Computed values

CaGe₂S₂ (space group P3̄m1) | r2SCAN+rVV10 | incompressibility 58 GPa
zinc-blende MgTe | r2SCAN meta-GGA | incompressibility 37 GPa
perovskite CdVO₃ (space group Pnma) | r2SCAN+U | incompressibility 200 GPa
hP12-WB2 (space group P63/mmc) | r2SCAN meta-GGA | incompressibility 337 GPa [expt.: bulk modulus = 349 GPa (powder, ultrasonic)]